Formula  Space group  System  Method  Remark  Result  experiment
octalithium plumbate  No. 148  -  DFT-LDA  -  volume 9.1 Å³ per atom  volume 9.24 Å³/atom (diffraction)
cristobalite-type boron phosphate  -  -  GGA-PBEsol  -  bulk modulus 57 GPa  bulk modulus 56 GPa (powder, high-pressure X-ray diffraction)
Ni3Sn2S2  R-3m  on the lattice of Rh3Sn2S2  GGA-PBEsol  -  resistivity from phonons at 300 K (in the basal plane) 75.71 μΩ cm; resistivity from phonons at 300 K (along c) 140.9 μΩ cm; electron-phonon coupling constant λ 0.576; electrons' mean free path at 300 K 5.295 nm  unstrained Ni3Sn2S2 (R-3m): resistivity 40 μΩ cm (polycrystal, 98% dense, 300 K, Linseis LSR3-800)
TiAgAl2  P4/mmm  -  GGA-PBE  -  density of states within about 0.2 eV of the Fermi level 0.565 states/eV per atom; mean Fermi velocity 3.703 10⁵ m/s  -
YAu2  I4/mmm  -  GGA-PBEsol  -  elastic constant C13 86.31 GPa; elastic constant C33 224.9 GPa; elastic constant C44 38.98 GPa; Poisson's ratio (Hill average) 0.335; longitudinal speed of sound in a polycrystal 3.606 km/s; transverse speed of sound in a polycrystal 1.796 km/s  -
hexagonal diamond silicon  -  under 8 GPa  HSE06@PBE  -  computed band gap 0.80 eV  Si (4-layer polytype, P63/mmc) at ambient pressure: band gap 1.2 eV (optical transmission)
GeSSe  No. 156  -1% uniaxial deformation along [0001]  HSE  -  computed smallest direct gap 1.455 eV  -
hexagonal close-packed sodium  -  -  r²SCAN  -  volume 37.8 Å³ per atom  volume 37.81 Å³/atom (5 K, diffraction)
strontium hydride  No. 225  -  GGA-PBE  -  mean electron effective mass 0.50 electron masses  -
cubic lead fluoride  -  under 15 GPa  PET-OMAD-S (machine-learned potential)  -  longitudinal speed of sound in a polycrystal 4.249 km/s; transverse speed of sound in a polycrystal 1.420 km/s; elastic Debye temperature 196.0 K  PbF2 (cubic, Fm-3m) at ambient pressure: Debye temperature 225 K (single crystal); PbF2 (fluorite, Fm-3m) at ambient pressure: longitudinal speed of sound 3.407 km/s (298 K, Hill average of single-crystal elastic constants, resonance), transverse speed of sound 1.7 km/s (298 K, Hill average of single-crystal elastic constants, resonance)
VWN  No. 129  -  GGA-PBEsol  without LO-TO splitting  highest zone-center phonon frequency 570 cm⁻¹  -
palladium  -  biaxial ε∥ = +0.75%, (001) plane  GGA-PBEsol  -  density 12.11 g/cm³; mean distance to the nearest neighbour 2.735 Å; shortest distance from Pd to its first shell of neighbours 2.735 Å; longest distance from Pd to its first shell of neighbours 2.761 Å; strain normal to the (001) plane -1.165 %  unstrained Pd (cubic, Fm-3m): density 12 g/cm³ (293 K)
SrAl2Ga2  No. 164  -  GGA-PBE  -  lowest optical phonon at the zone centre (negative if imaginary) 95.63 cm⁻¹  -
CaRu2P2  I4/mmm  on the lattice of CaNi2P2  GGA-PBE  -  density of states within about 0.2 eV of the Fermi level 0.312 states/eV per atom  -
iodargyrite (silver iodide)  -  -  revTPSS  doubtful: it includes the strain energy of another functional's geometry  formation energy -0.17 eV per atom  formation enthalpy -62 kJ/mol (hexagonal, 298 K)
copper  -  -  r²SCAN  -  lattice constant a 3.580 Å; density 9.197 g/cm³; mean distance to the nearest neighbour 2.532 Å; mean distance from Cu to its 12 nearest neighbours 2.532 Å  a = 3.615 Å (fcc), density 8.94 g/cm³ (annealed)
NbGa3  I4/mmm  -0.75% biaxial strain in the (001) plane  GGA-PBEsol  -  volume 15.3 Å³ per atom  unstrained NbGa3 (I4/mmm): volume 15.65 Å³/atom (293 K, diffraction)
Hf2Ge  I4/mcm  -2.4% biaxial strain in the (001) plane  GGA-PBEsol  -  volume 18.2 Å³ per atom  -
L12 AuCu3  Pm-3m  at 4 GPa  DFT-LDA  doubtful  mean Fermi velocity 8.414 10⁵ m/s  -
CuGeP2  No. 122  -  PET-OMAD-S (machine-learned potential)  -  volume 18.3 Å³ per atom  -
GaInN2  No. 160  -  PET-OMAD-S (machine-learned potential)  -  mean lattice thermal conductivity at 300 K 64.11 W/(m K); lattice thermal conductivity across the c axis at 300 K 67.77 W/(m K); lattice thermal conductivity along the c axis at 300 K 56.79 W/(m K); mean lattice thermal conductivity at 300 K with a single isotope of each element 66.96 W/(m K)  -
AgSn3  No. 139  -  GGA-PBE  -  density of states within about 0.2 eV of the Fermi level 0.474 states/eV per atom; mean Fermi velocity 9.856 10⁵ m/s  -
Ir3Pt  No. 187  -  DFT-LDA  without LO-TO splitting  highest zone-center phonon frequency 210 cm⁻¹  -
TiCuAl4  I4/mmm  -  PET-OMAD-S (machine-learned potential)  -  bulk modulus 81 GPa  -
AlB2-type scandium diboride  -  -  r²SCAN  -  density of states within about 0.2 eV of the Fermi level 0.281 states/eV per atom; mean Fermi velocity 6.309 10⁵ m/s; Drude plasma energy (mean over directions) 5.589 eV; Drude plasma energy (in the basal plane) 5.712 eV; Drude plasma energy (along c) 5.337 eV; resistivity times mean free path, ρλ (mean over directions) 10.53 10⁻¹⁶ Ω m²  -
titanium difluoride  No. 225  -  GGA-PBEsol  -  density 4.306 g/cm³; mean distance to the nearest neighbour 2.207 Å; lattice constant a 5.098 Å; mean distance from the F site to its 4 nearest neighbours 2.207 Å  a = 5.156 Å (fluorite); TiF2 (phase not stated): density 3.79 g/cm³ (powder, 298 K)
2H delafossite copper indium oxide  -  -  PBE+D2  -  volume 13.9 Å³ per atom  CuInO2 (R-3m): volume 13.60 Å³/atom (diffraction)
HfSiC2  P3m1  -0.8% uniaxial strain along [1-100]  GGA-PBE  -  mean electron effective mass 0.37 electron masses  -
NaCl-type potassium iodide  -  keeping the RbI lattice  PET-OMAD-S (machine-learned potential)  without LO-TO splitting  highest zone-center phonon frequency 65 cm⁻¹  KI (Fm-3m): highest zone-centre phonon 101 cm⁻¹ (film, far-infrared transmission)
hcp silver  No. 194  ε = +3% along [1-100], all other strain components zero  GGA-PBEsol  doubtful  energy relative to the unstrained cell 7.318 meV/atom  -
LiBGeO4  No. 82  biaxial ε∥ = +1.6%, (001) plane  WC  -  computed smallest direct gap 4.872 eV  -
3C-silicon carbide  No. 216  +1% uniaxial deformation along [110]  GGA-PBEsol  -  mean electron effective mass 0.29 electron masses  unstrained SiC (zincblende, F-43m): electron mass 0.31 m_e